Calculated properties

AuUSb₂ (space group No. 129), +3% biaxial strain in the (001) plane by GGA-PBEsol → lattice constant a 4.477 Å, lattice constant c 9.364 Å, density 12.01 g/cm³, mean distance to the nearest neighbour 3.041 Å, shortest distance from U to its first shell of neighbours 3.199 Å, longest distance from U to its first shell of neighbours 3.264 Å [experiment: unstrained AuUSb2 (P4/nmm): a = 4.375, c = 9.831 Å]
C₃H₃BrN₂O₃ (space group No. 11) by r²SCAN+D3(BJ) → formation energy -0.12 eV per atom
Pd₃Sc₂Y (space group No. 123), at 5 GPa by r²SCAN → lattice constant a 3.297 Å, lattice constant c 10.10 Å, density 7.536 g/cm³, mean distance to the nearest neighbour 2.832 Å, shortest distance from Sc to its first shell of neighbours 2.786 Å, longest distance from Sc to its first shell of neighbours 2.838 Å
C16H28CuN2O2 (space group C2/c), -2.25% biaxial strain in the (100) plane, other dimensions held by HSE06+D3 (remark: doubtful) → hole mass (harmonic mean over directions) 5.376 m_e
cubic BaSi₂, -1.2% biaxial strain in the (001) plane by GGA-PBEsol → energy relative to the unstrained cell 2.034 meV/atom, mean in-plane stress, positive in tension -1.092 GPa
Ni₃Sb (space group No. 194), at 5 GPa by r²SCAN → density of states within about 0.2 eV of the Fermi level 0.716 states/eV per atom
MnNiP (space group P4/nmm) by r²SCAN+rVV10 (remark: doubtful) → volume 12.0 Å³ per atom
Ti3CoPt2Si3 (space group P3m1), -1% biaxial strain in the (0001) plane by PET-OMAD-S (machine-learned potential) → volume 15.9 Å³ per atom
Ti5Zr (space group Amm2), on the lattice of Ti5Nb by vdW-DF-C09 → density of states within about 0.2 eV of the Fermi level 1.341 states/eV per atom
PdCoTi₆ (space group No. 200) by GGA-PBEsol → density 6.290 g/cm³, mean distance to the nearest neighbour 2.481 Å, lattice constant a 4.925 Å, mean distance from the Co site to its 12 nearest neighbours 2.737 Å
LuLaO₃ (space group No. 156), -1.6% biaxial strain in the (11-20) plane by vdW-DF-C09 → hole mass (harmonic mean over directions) 1.072 m_e
CoScBC (space group No. 25) by GGA-PBEsol → density of states within about 0.4 eV of the Fermi level 0.584 states/eV per atom
Pt₅Mn₄ (space group No. 139) by PET-OMat-S (machine-learned potential) (remark: not the ground state) → formation energy -0.31 eV per atom
K2CdH4 (space group I4/mmm), on the lattice of K2MgH4 by GGA-PBEsol → mean distance to the nearest neighbour 2.222 Å, mean distance from the Cd site to its 6 nearest neighbours 2.006 Å
RuLa₃Si (space group No. 221) by PET-OMAD-S (machine-learned potential) → lowest optical phonon at the zone centre (negative if imaginary) -82.41 cm⁻¹
Ti₂AgLi₃Cs₄Te₈ (space group No. 5), -2% biaxial strain in the (001) plane by r²SCAN → volume 36.3 Å³ per atom
NiAs-type NbS (space group No. 194), started as NiAs type by MS-PBEl → formation energy -0.86 eV per atom
SnCdPb₂Te₄ (space group No. 160) by LDA (remark: doubtful: the gap is so narrow that the bands may be inverted) → mean electron effective mass 0.16 electron masses
Tl₂Ta₃S₆ (space group No. 155) by PET-MAD-S 1.6 (machine-learned potential) → shear modulus (Hill average) 29.90 GPa, Young's modulus (Hill average) 76.28 GPa, elastic constant C11 139.7 GPa, elastic constant C12 36.55 GPa, elastic constant C13 23.50 GPa, elastic constant C33 82.78 GPa
C₁₈H₁₀Cl₂P₂ (space group No. 14) by rVV10 → volume 11.9 Å³ per atom
tetragonal CaTiO3 (space group I4/mcm), -0.75% uniaxial strain along [001] by SCAN0 → calculated smallest direct gap 4.911 eV [experiment: unstrained CaTiO3 (orthorhombic perovskite, Pnma): smallest direct gap = 3.5 eV (Gamma-Gamma, approximate)]
Ni₂BaSi (space group No. 59) by TM (remark: doubtful: it includes the strain energy of another functional's geometry) → formation energy -0.44 eV per atom
Ni₅Ti (space group No. 65), +0.75% biaxial strain in the (001) plane by MEAM (force field) → volume 11.7 Å³ per atom
NbTiBa₂O₆ (space group No. 123) by MACE-MPA-0 (machine-learned potential) (remark: without LO-TO splitting) → highest zone-center phonon frequency 463 cm⁻¹